Simulation summary

Formula & Symmetry & System & Method & Remark & Electron affinity [eV] & observed \\
\hline
CuPt-ordered InAlP2 & R3m & (11-20) surface, 6.1 Å film & DFT-HSE06 & - & 4.6 & - \\
Al1 O4 Sc1 Zn1(11-20) surface & R3m & 6.4 Å thick film & DFT-PBE & - & 2.6 & - \\
S3 Se1 Sn2 & - & 2D sheet & DFT (LDA) & - & 5.5 & - \\
low quartz (silica) & - & (0001)-oriented surface, 9.1 Å thick film & DFT-PBE & - & 4.6 & SiO2 (amorphous): electron affinity 0.9 eV (300 K, approximate) \\
Bi1 Sb5 Se3 Te6 & Cm & 2D sheet, 1 layer thick & PBE+D3(BJ) & - & 4.3 & - \\
S1 Se1 Si1 & P3m1 & 2D sheet, 2-layer-thick film & optB88-vdW & doubtful & 5.8 & - \\
Cs2PdI6 & I4/mmm & (100) surface, 17.7 Å film & DFT (LDA) & - & 5.6 & - \\
wurtzite GaAs & P63mc & (11-20) surface, 10.0 Å film & DFT-PBEsol & - & 3.9 & GaAs (cubic, F-43m): electron affinity 4.07 eV \\
Ga1 N2 Sc1(10-10) surface & R-3m & 5.4 Å thick film & HSE03 & doubtful: the cells may differ in a second way, such as a distortion that only some of them made, so their differences needn't come from the stated change & 2.4 & - \\
Cd1 N2 Si1(11-20) surface & R3m & 9.4 Å thick film & DFT-PBEsol & - & 4.7 & - \\
Ge1 O4 Ti1(010) surface & Cmmm & 12.9 Å thick film & PW91 & - & 6.4 & - \\
molybdenum disulfide (MoS2) & - & S_Mo[0] in a sheet, -2.4% in-plane biaxial strain, 36-atom supercell & RPBE & - & 4.8 & - \\
silicon diselenide (SiSe2) & I-42d & (110)-oriented surface, 12.1 Å thick film & PBE+D3 & - & 4.1 & - \\
ilmenite CdSnO3 & R-3 & (11-20) surface, 5.5 Å film & revPBE & - & 4.8 & - \\
Bi1 I4 Li1(110) surface & Imma & 6.3 Å thick film & DFT-HSE06 & - & 3.9 & - \\
gallium antimonide (GaSb) & Pa-3 & (001)-oriented surface, 3.8 Å thick film & DFT (LDA) & - & 3.9 & GaSb (cubic, F-43m): electron affinity 4.06 eV (300 K) \\
Cd5S2SeTe2 & R3m & (11-20) surface, 4.3 Å film & DFT-PBE & - & 3.3 & - \\
ZnO & - & (100) film, about 11 Å thick, with Mg for the outermost Zn & DFT-PBEsol & - & 3.9 & - \\
monoclinic gallium oxide(100) surface & - & 11.9 Å thick film & HSE06@PBE & - & 4.4 & electron affinity 4 eV (single crystal, (100) face, photoemission spectroscopy) \\
c-silicon(111) surface & - & H-passivated thin film, t = 18.9 Å & DFT-PBE & - & 3.9 & - \\
3R-tungsten disulfide & - & 2D sheet, 1 layer thick & DFT (LDA) & - & 4.0 & - \\
Cd5SSe4 & Imm2 & (100) surface, 4.3 Å film & DFT-PBE & - & 3.9 & - \\
Al1 Ga2 N1 P2 & - & (010) surface slab, roughly 7 angstroms thick, using the ordered phase's crystallographic axes, outermost phosphorus atoms replaced by antimony & HSE06@PBE & - & 3.4 & - \\
Al1 Ga1 In2 N4(11-20) surface & P3m1 & 5.1 Å thick film & DFT-PBE & - & 4.6 & - \\